DFT results

beta-cristobalite-type GeO2 (I-42d), +2.4% uniaxial strain along [001]; PBEsol+D3(BJ); calculated bandgap energy: 4.11 eV [experimental value: unstrained GeO2 (rutile, P42/mnm): band gap 4.68 eV (10 K, optical absorption)]
orthorhombic Ag2GeSe2Te (Cmc2_1); v2-sregTM; calculated bandgap energy: 0.34 eV
tetragonal Mg2YAu2 (I4/mmm); HSE06; calculated bandgap energy: 0.00 eV
hexagonal GaP; r2SCAN; calculated bandgap energy: 1.74 eV [experimental value: GaP (P63mc): band gap 2.19 eV (nanostructure, film, 10 K, photoluminescence excitation)]
tetragonal Be2ZnSe2Te (I-4m2); HSE06; calculated bandgap energy: 2.96 eV
Sr2RuAgSi2 (P-4m2); PBEsol; calculated bandgap energy: 0.00 eV
delafossite CuGaO2 (R-3m), at 2.5 GPa; r²SCANh; calculated bandgap energy: 2.21 eV [experimental value: CuGaO2 (R-3m) at ambient pressure: band gap 2.55 eV (powder, optical absorption)]
ScAl2N3 (P-6m2), +0.75% uniaxial strain along [1-100]; HSE06; calculated bandgap energy: 3.71 eV
tetragonal MnCo2Pd (P4mm), at 9 GPa; PBEsol; calculated bandgap energy: 0.00 eV
orthorhombic Rb2PdS2 (Immm), +1% uniaxial strain along [100]; r²SCAN+SOC; calculated bandgap energy: 1.31 eV
orthorhombic TiHfNbC3 (Imm2); vdW-DF-C09; calculated bandgap energy: 0.00 eV
tetragonal Al2PSb (P-4m2), -2% biaxial strain in the (110) plane; WC; calculated bandgap energy: 0.43 eV
cubic Sc6TaVO2 (Fm-3m); HSE12s; calculated bandgap energy: 0.00 eV
orthorhombic BaPtO3 (Cmcm), on the lattice of SrPtO3; LDA; calculated bandgap energy: 0.56 eV
monoclinic K3Sc3Se2STe3 (Cm); CAM-B3LYP; calculated bandgap energy: 4.33 eV
orthorhombic NaLi5H4At2 (C222); HISS; calculated bandgap energy: 4.29 eV
rhombohedral Ge2Si3C2 (R3m), at 4 GPa; optB86b-vdW; calculated bandgap energy: 0.00 eV
tetragonal CsNaMg2P2 (P4mm); CAM-B3LYP; calculated bandgap energy: 4.49 eV
tetragonal KNbO3 (P4mm); TPSSh; calculated bandgap energy: 2.43 eV
orthorhombic GeSiO4 (Cmmm), +1% biaxial strain in the (001) plane; r²SCANh; calculated bandgap energy: 4.84 eV
Mg2CdZnSe2S2 (Amm2); HSE06; calculated bandgap energy: 2.86 eV
trigonal Zn2SeTe (P3m1); WC; calculated bandgap energy: 0.40 eV [experimental value: ZnSe0.5Te0.5 (alloy, F-43m): band gap 2.3 eV]
β-Y2Si2O7 (C2/m), -2% biaxial strain in the (001) plane; HSE06; calculated bandgap energy: 6.79 eV
As2OSe2 (P21); HSE06+D3(BJ); calculated bandgap energy: 0.94 eV